At the LDA level, the (110) surface of Zr4TiN5 (I4/m, tetragonal) (t_film = 20.1 Å) (remark: doubtful: it includes the strain energy of another functional's geometry) shows a surface energy of 2.61 J/m2. According to r2SCAN, the (100) surface of CsNaHgTe2 (I-4m2, tetragonal) (t_film = 4.8 Å) has an electron affinity of 2.86 eV. At the PBEsol level, LaSiO3F (P-62m, hexagonal) shows a volume of 13.5 Å³/atom. In experiments on LaSiO3F (P-62c), the volume is 13.15 Å³/atom (diffraction). At the r2SCAN level, lead-site palladium in PbO2 (Pnma, orthorhombic) (substitution level 1/8) shows a substitution energy of 1.89 eV. According to r2SCAN, As substituting for Se in Zn7S4Se3 (R3) (1 in 6) has a lattice constant a of 10.26 Å, a lattice constant c of 9.571 Å, a mean distance from the doped site to its 4 nearest neighbours of 2.394 Å and a change in volume per atom of -0.088 %. At the TASK level, gallium-site tungsten in cubic GaSb (substitution level 1/16) (remark: doubtful: a missing or small moment may come from starting with too little spin, or none) shows a net spin moment of the cell of 1 μB and a largest spin moment on one atom of 0.857 μB. At the PBEsol level, Mg2CdZnSe4 (Cm, monoclinic) shows a lowest optical phonon at the zone centre (negative if imaginary) of 39.48 cm⁻¹. According to DD-r2SCANH, KCrS2O8 (P-3, trigonal) has a computed widest gap near the Fermi level of 7.468 eV, a computed gap between filled and empty levels of 7.468 eV and a largest spin moment on one atom of 2.634 μB. According to HSE12s+SOC, the (100) surface of Ca2Pd2Ag (Immm, orthorhombic) (t_film = 4.5 Å) has a work function of 3.27 eV. At the SevenNet-0 (machine-learned potential) level, FeCo3Ni3 (I4mm, tetragonal) shows a volume of 10.9 Å³/atom. According to r2SCAN, hafnium-site molybdenum in Hf2MnCo3 (P63/mmc, hexagonal) (substitution level 1/12) (remark: not the ground state) has a density of states within about 0.4 eV of the Fermi level of 0.919 states/eV per atom, a spin polarisation near the Fermi level of -23.07 % and a largest spin moment on one atom of 2.911 μB. According to r2SCAN, indium-site scandium in rock salt InAs (Fm-3m, cubic) (substitution level 1/16) has a lattice constant a of 5.675 Å, a mean distance from the doped site to its 6 nearest neighbours of 2.808 Å and a change in volume per atom of -0.481 %. According to r2SCAN+SOC, a neutral Pt vacancy in WMoPt2 (P4/mmm) (32-atom cell, from the pure elements) (remark: doubtful: it includes the strain energy of another functional's geometry) has a formation energy of 2.87 eV. According to PBEsol, palladium-site cadmium in SrPdIn (Pnma, orthorhombic) (substitution level 1/8) has a substitution energy of 0.83 eV. At the MS0 level, the (11-20) surface of BaAgSi (P63/mmc, hexagonal) (t_film = 4.4 Å) (remark: doubtful: it includes the strain energy of another functional's geometry) shows a surface energy of 0.72 J/m2. According to HSE06, In6Ga2P2As5Te (Cm) (close pair) (remark: doubtful: it includes the strain energy of another functional's geometry) has an interaction energy of the pair (negative for attraction) of 0.258 eV. At the r2SCAN+SOC level, NbWTi4Si2C8 (Pm) (remark: doubtful: it includes the strain energy of another functional's geometry) shows a formation energy of -0.15 eV/atom. At the HSE06 level, PdAgZn2 (P4/mmm, tetragonal) shows a density of states within about 0.2 eV of the Fermi level of 0.289 states/eV per atom and a mean Fermi velocity of 10.27 10⁵ m/s. At the PBEsol level, a neutral titanium-site vacancy (site 2 of 2) in ZrTi4NbN6 (P2/m, monoclinic) (24-atom supercell, referenced to the pure elements) (remark: doubtful) shows a formation energy of 3.19 eV. According to PET-OMAD-S (machine-learned potential), the (11-20) surface of In2Al3P3Sb2 (R3m, rhombohedral) (t_film = 6.2 Å) has a surface energy of 0.62 J/m2. According to PET-OMat-S (machine-learned potential), Hf2CoN2 (I4/mmm, tetragonal) has a shear modulus (Hill average) of 141.5 GPa, a Young's modulus (Hill average) of 354.2 GPa, an elastic constant C11 of 435.1 GPa, an elastic constant C12 of 168.8 GPa, an elastic constant C13 of 123.9 GPa and an elastic constant C33 of 437.9 GPa. At the HSE06 level, the (100) surface of V2Ni3 (Cmcm, orthorhombic) (t_film = 6.3 Å) (remark: doubtful: it includes the strain energy of another functional's geometry) shows a surface energy of 2.12 J/m2. According to r2SCAN, the (110) surface of CaTcF6 (Fm-3m, cubic) (t_film = 8.8 Å) has a surface energy of 0.48 J/m2. At the r2SCAN+rVV10 level, MnIr3 (I4/mmm, tetragonal) shows a density of states within about 0.4 eV of the Fermi level of 0.802 states/eV per atom and a largest spin moment on one atom of 3.532 μB. At the PBEsol level, the (100) surface of MgNb2Ir2 (P4/mbm) (15.3 Å film) shows a density of states within about 0.2 eV of the Fermi level of 0.902 states/eV per atom. At the PET-OMat-S+D3(BJ) (machine-learned potential) level, Al8PAs3Sb4 (R3m, rhombohedral) shows a formation energy of -0.20 eV/atom. At the r2SCAN level, manganese-site iron in Sc2TiMnSi2 (P-4m2, tetragonal) (substitution level 1/4) (remark: doubtful) shows a lattice constant a of 3.837 Å, a lattice constant c of 7.036 Å, a mean distance from the doped site to its 8 nearest neighbours of 2.631 Å and a change in volume per atom of -0.556 %. At the PBEsol level, indium-site lead (site 4 of 6) in In6AlSb7 (Cm, monoclinic) (substitution level 1/18) shows a substitution energy of 0.91 eV. At the r2SCAN+SOC level, LaRu2Ge2 (I4/mmm, tetragonal) shows a volume of 18.8 Å³/atom. At the LDA level, the (100) surface of PdPtGe (I-4m2, tetragonal) (t_film = 7.9 Å) shows a work function of 5.06 eV. At the mBEEF level, a (11-20) film of Ca2LaAg2Ge2 (about 11 Å thick (on the ordered crystal's own axes)) shows a work function of 3.33 eV. According to HSE06, the (100) surface of Co2Ni8Zn (C2/m) (6.1 Å film) has a density of states within about 0.2 eV of the Fermi level of 0.201 states/eV per atom, a spin polarisation near the Fermi level of 5.05 % and a largest spin moment on one atom of 2.346 μB.